| crystal | space group | system | method | remark | result | measured |
|---|---|---|---|---|---|---|
| CuInAl3GaS8 | R3m | - | r²SCAN | - | computed bandgap energy 1.07 eV | - |
| BaZnOSe | P63mc | on the lattice of BaZnOS | DD-r2SCANH+SOC | - | computed lowest direct bandgap 3.995 eV | - |
| MgCdZnS3 | P3m1 | -2.4% biaxial strain in the (0001) plane | LDA | - | computed lowest direct bandgap 1.471 eV | - |
| B2 YIr | Pm-3m, #221 | - | r²SCAN | doubtful | DOS within ~0.2 eV of E_F 0.213 states/eV per atom; Fermi velocity averaged over the Fermi surface 2.310 10⁵ m/s; orientationally averaged unscreened plasma frequency 3.089 eV | - |
| cadmium(II) telluride (CdTe) | - | +1% uniaxial strain along [111] | rMS-RPBEl | - | cell volume per atom 36.0 Å3/atom | unstrained CdTe (F-43m): volume 34.01 Å³/atom (diffraction) |
| CaAl2Se4 | I-42m, #121 | - | TASK | - | directionally averaged hole effective mass (harmonic mean) 1.242 m0 | - |
| scandium orthoniobate (ScNbO4) | P21/c, #14 | - | LAK | - | directionally averaged hole effective mass (harmonic mean) 2.835 m0 | - |
| ScPdAs | F-43m, #216 | - | r²SCAN | - | lowest q = 0 optical phonon frequency ν_opt (minus sign if imaginary) 176.9 cm-1; orientation-averaged phonon thermal conductivity at 300 K 11.04 W m⁻¹ K⁻¹; mean κ_lat of the monoisotopic crystal at T = 300 K 11.27 W m⁻¹ K⁻¹ | - |
| MgZr2In | Fmmm | - | PBEsol | doubtful: the cell and its end members may not have kept one structure | mixing energy relative to MgZr3 and MgIn3 in the I4/mmm structure -200.9 meV atom⁻¹ | - |
| TiGeO4 | I-4m2, #119 | -1.2% biaxial strain in the (110) plane | PBEsol | without LO-TO splitting | highest Γ-point phonon frequency 751 cm-1 | - |
| La10CuAu | I4/mmm, #139 | - | r²SCAN | - | mass per unit volume 6.942 g/cm^3; mean nearest-neighbor separation 3.439 Å; cell parameter a 5.320 Å; length of lattice vector c 27.88 Å; average nearest-neighbor distance around Au (CN = 8) 3.203 Å; average nearest-neighbor distance around Cu (CN = 8) 3.203 Å | - |
| cubic strontium dichloride | - | -2.4% uniaxial strain along [110] | PBEsol+D3(BJ) | without LO-TO splitting | highest Γ-point phonon frequency 196 cm-1 | - |
| Ta2Mo | P4/mmm, #123 | - | r²SCAN | - | cell volume per atom 17.1 Å3/atom | - |
| InAl3P4 | Amm2, #38 | - | GFN1-xTB (tight binding) | - | cell volume per atom 22.7 Å3/atom | - |
| GaAsO4 | I41/amd | - | PBEsol | doubtful: two programs disagree under PBEsol | optical anisotropy Δn (n_e − n_o) 0.178 | - |
| Ba2La2AgAuSe2Te4 | Amm2, #38 | - | r²SCAN | - | directionally averaged hole effective mass (harmonic mean) 0.357 m0 | - |
| LaYPt2 | Amm2 | +1.6% biaxial strain in the (001) plane, other dimensions held | r²SCAN | - | lowest q = 0 optical phonon frequency ν_opt (minus sign if imaginary) 61.51 cm-1 | - |
| Cd3ZnS4 | Pmm2, #25 | - | HSE06 | - | computed bandgap energy 2.28 eV | - |
| In2AlGaO4 | C2, #5 | - | r²SCAN | - | computed bandgap energy 0.00 eV | - |
| ScCo2ZnGe2 | P-3m1, #164 | - | PBEsol | - | compression modulus 133 GPa | - |
| La2Zn3 | P-3m1, #164 | - | PBEsol | - | DOS within ~0.2 eV of E_F 0.670 states/eV per atom; G_VRH 30.66 GPa; E_Hill 73.86 GPa; stiffness matrix element C11 89.67 GPa; stiffness matrix element C12 28.56 GPa; stiffness matrix element C13 22.80 GPa | - |
| Pt4Sn | I4/m, #87 | - | HSE06 | - | lowest q = 0 optical phonon frequency ν_opt (minus sign if imaginary) 85.50 cm-1 | - |
| Pb2CdSn3Se6 | C2/m, #12 | - | HSE06 | doubtful | directionally averaged hole effective mass (harmonic mean) 0.174 m0 | - |
| Ba3Mg3Sb2AsH3 | R3, #146 | - | HISS | - | lowest q = 0 optical phonon frequency ν_opt (minus sign if imaginary) 67.92 cm-1 | - |